Computed values

CuLaSi in P63/mmc, hexagonal
functional: GGA-PBEsol
ρ_ab (phonon-limited, 300 K): 37.23 μΩ·cm
phonon resistivity ρ_ph parallel to c at T = 300 K: 148.4 μΩ·cm
electron-phonon coupling parameter: 0.273
electron MFP at 300 K: 8.162 nm

purple plague (AuAl2) in Fm-3m, +1% biaxial strain in the (001) plane
functional: GGA-PBEsol
ρ_ab (phonon-limited, 300 K): 5.870 μΩ·cm
phonon resistivity ρ_ph parallel to c at T = 300 K: 6.043 μΩ·cm
electron-phonon coupling parameter: 0.334
electron MFP at 300 K: 18.41 nm
measured: unstrained AuAl2 (Fm-3m): resistivity = 8 μΩ cm (295 K, quoted from Jan et al.); unstrained AuAl2 (face-centred cubic, Fm-3m): resistivity = 7.9 μΩ cm

Nb2AsC MAX phase in P63/mmc, hexagonal
functional: GGA-PBEsol
ρ_ab (phonon-limited, 300 K): 19.41 μΩ·cm
phonon resistivity ρ_ph parallel to c at T = 300 K: 14.74 μΩ·cm
electron-phonon coupling parameter: 0.431
electron MFP at 300 K: 7.447 nm
measured: resistivity = 130 μΩ cm (211 MAX phase, 300 K)

CsCl-type ZnY, -1% biaxial strain in the (001) plane
functional: r²SCAN
ρ_ab (phonon-limited, 300 K): 44.55 μΩ·cm
phonon resistivity ρ_ph parallel to c at T = 300 K: 37.46 μΩ·cm
electron-phonon coupling parameter: 0.582
electron MFP at 300 K: 2.978 nm
measured: unstrained ZnY (β' (ordered beta-brass type), Pm-3m): resistivity = 30 μΩ cm (single crystal, 298 K, approximate value)

In2Au in Fm-3m, cubic, +0.5% uniaxial strain along [001]
functional: r²SCAN
ρ_ab (phonon-limited, 300 K): 7.972 μΩ·cm
phonon resistivity ρ_ph parallel to c at T = 300 K: 7.845 μΩ·cm
electron-phonon coupling parameter: 0.413
electron MFP at 300 K: 15.01 nm
measured: unstrained In2Au (Fm-3m): resistivity = 8 μΩ cm (295 K, quoted from Jan et al.), resistivity = 6.3 μΩ cm (273 K)

VMoC in P3m1
functional: r²SCAN
ρ_ab (phonon-limited, 300 K): 14.09 μΩ·cm
phonon resistivity ρ_ph parallel to c at T = 300 K: 10.41 μΩ·cm
electron-phonon coupling parameter: 0.342
electron MFP at 300 K: 7.834 nm

CaF2-type CoSi2, -3% uniaxial strain along [001]
functional: r²SCAN
ρ_ab (phonon-limited, 300 K): 8.731 μΩ·cm
phonon resistivity ρ_ph parallel to c at T = 300 K: 9.543 μΩ·cm
electron-phonon coupling parameter: 0.390
electron MFP at 300 K: 11.01 nm
measured: unstrained CoSi2 (Fm-3m): resistivity = 15 μΩ cm (single crystal, 298 K, high residual resistivity from defects)

Al2Ni in P-3m1, trigonal
functional: r²SCAN
ρ_ab (phonon-limited, 300 K): 6.585 μΩ·cm
phonon resistivity ρ_ph parallel to c at T = 300 K: 6.348 μΩ·cm
electron-phonon coupling parameter: 0.252
electron MFP at 300 K: 16.43 nm

W, -3% biaxial strain in the (001) plane
functional: GGA-PBEsol
ρ_ab (phonon-limited, 300 K): 4.742 μΩ·cm
phonon resistivity ρ_ph parallel to c at T = 300 K: 5.174 μΩ·cm
electron-phonon coupling parameter: 0.331
electron MFP at 300 K: 16.26 nm
measured: unstrained W (Im-3m): resistivity = 5.6 μΩ cm (bulk), resistivity = 5.5 μΩ cm (bulk value), electron–phonon coupling constant = 0.28 (bulk value)

L12 Ir3Zr, +3% biaxial strain in the (001) plane
functional: GGA-PBEsol
ρ_ab (phonon-limited, 300 K): 11.37 μΩ·cm
phonon resistivity ρ_ph parallel to c at T = 300 K: 10.72 μΩ·cm
electron-phonon coupling parameter: 0.381
electron MFP at 300 K: 9.089 nm

TaHfCN in P3m1, trigonal
functional: GGA-PBEsol
ρ_ab (phonon-limited, 300 K): 32.28 μΩ·cm
phonon resistivity ρ_ph parallel to c at T = 300 K: 14.63 μΩ·cm
electron-phonon coupling parameter: 0.350
electron MFP at 300 K: 10.37 nm

Zr2HfC3 in I4/mmm, tetragonal
functional: GGA-PBEsol
ρ_ab (phonon-limited, 300 K): 17.30 μΩ·cm
phonon resistivity ρ_ph parallel to c at T = 300 K: 16.72 μΩ·cm
electron-phonon coupling parameter: 0.163
electron MFP at 300 K: 22.44 nm

TaNb2CN2 in P3m1, trigonal
functional: r²SCAN
ρ_ab (phonon-limited, 300 K): 16.39 μΩ·cm
phonon resistivity ρ_ph parallel to c at T = 300 K: 95.81 μΩ·cm
electron-phonon coupling parameter: 0.308
electron MFP at 300 K: 6.980 nm

Pd, +2.25% biaxial strain in the (001) plane
functional: r²SCAN
ρ_ab (phonon-limited, 300 K): 9.551 μΩ·cm
phonon resistivity ρ_ph parallel to c at T = 300 K: 10.15 μΩ·cm
electron-phonon coupling parameter: 0.425
electron MFP at 300 K: 7.417 nm
measured: unstrained Pd (Fm-3m): resistivity = 10.8 μΩ cm (293 K)

Ir, +3% biaxial strain in the (001) plane
functional: r²SCAN
ρ_ab (phonon-limited, 300 K): 6.174 μΩ·cm
phonon resistivity ρ_ph parallel to c at T = 300 K: 6.599 μΩ·cm
electron-phonon coupling parameter: 0.528
electron MFP at 300 K: 6.528 nm
measured: unstrained Ir (Fm-3m): resistivity = 5.1 μΩ cm (295 K, residual resistivity subtracted), electron–phonon coupling constant = 0.34 (by McMillan's formula); unstrained Ir (fcc, Fm-3m): resistivity = 5.1 μΩ cm (293 K)

PtLi in P-6m2, hexagonal
functional: GGA-PBEsol
ρ_ab (phonon-limited, 300 K): 3.248 μΩ·cm
phonon resistivity ρ_ph parallel to c at T = 300 K: 11.83 μΩ·cm
electron-phonon coupling parameter: 0.188
electron MFP at 300 K: 25.16 nm

ordered Ti0.25Zr0.75N in P4/mmm, tetragonal
functional: GGA-PBEsol
ρ_ab (phonon-limited, 300 K): 23.08 μΩ·cm
phonon resistivity ρ_ph parallel to c at T = 300 K: 18.83 μΩ·cm
electron-phonon coupling parameter: 1.021
electron MFP at 300 K: 3.729 nm

TiTaC2 in P4/mmm, tetragonal, 1 + 1 superlattice
functional: GGA-PBEsol
ρ_ab (phonon-limited, 300 K): 13.86 μΩ·cm
phonon resistivity ρ_ph parallel to c at T = 300 K: 13.11 μΩ·cm
electron-phonon coupling parameter: 0.476
electron MFP at 300 K: 7.160 nm

bcc V, +0.5% uniaxial strain along [001]
functional: GGA-PBEsol
ρ_ab (phonon-limited, 300 K): 23.87 μΩ·cm
phonon resistivity ρ_ph parallel to c at T = 300 K: 24.04 μΩ·cm
electron MFP at 300 K: 1.614 nm
measured: unstrained V (Im-3m): resistivity = 19.9 μΩ cm (295 K, residual resistivity subtracted); unstrained V (bcc, Im-3m): resistivity = 19.6 μΩ cm (293 K)

Be in P63/mmc, hexagonal, -1.2% uniaxial strain along [0001]
functional: GGA-PBEsol
ρ_ab (phonon-limited, 300 K): 3.100 μΩ·cm
phonon resistivity ρ_ph parallel to c at T = 300 K: 3.990 μΩ·cm
electron-phonon coupling parameter: 0.171
electron MFP at 300 K: 61.72 nm
measured: unstrained Be (P63/mmc): electron–phonon coupling constant = 0.24 (recommended thermodynamic lambda); unstrained Be (hexagonal, P63/mmc): resistivity = 4.3 μΩ cm (single crystal, along c, 298 K); unstrained Be (α, hcp, P63/mmc): resistivity = 3.13 μΩ cm (in the basal plane, 298 K)

OsO2 in P42/mnm, tetragonal, at 10 GPa
functional: r²SCAN
ρ_ab (phonon-limited, 300 K): 15.89 μΩ·cm
phonon resistivity ρ_ph parallel to c at T = 300 K: 21.14 μΩ·cm
electron-phonon coupling parameter: 0.315
electron MFP at 300 K: 11.58 nm
measured: OsO2 (P42/mnm) at ambient pressure: resistivity = 15 μΩ cm (295 K), resistivity = 60 μΩ cm (300 K)

hexagonal close-packed Lu, +2% uniaxial strain along [0001]
functional: r²SCAN
ρ_ab (phonon-limited, 300 K): 85.79 μΩ·cm
phonon resistivity ρ_ph parallel to c at T = 300 K: 37.12 μΩ·cm
electron-phonon coupling parameter: 0.720
electron MFP at 300 K: 2.043 nm
measured: unstrained Lu (P63/mmc): resistivity = 76.6 μΩ cm (in the basal plane, 295 K, handbook value), resistivity = 34.7 μΩ cm (single crystal, along c, 298 K), electron–phonon coupling constant = 0.31

alpha-NiS
functional: GGA-PBEsol
ρ_ab (phonon-limited, 300 K): 52.69 μΩ·cm
phonon resistivity ρ_ph parallel to c at T = 300 K: 28.35 μΩ·cm
electron-phonon coupling parameter: 0.807
electron MFP at 300 K: 3.066 nm

NbZrN2 in P-6m2
functional: r²SCAN
ρ_ab (phonon-limited, 300 K): 46.91 μΩ·cm
phonon resistivity ρ_ph parallel to c at T = 300 K: 21.77 μΩ·cm
electron-phonon coupling parameter: 0.568
electron MFP at 300 K: 4.522 nm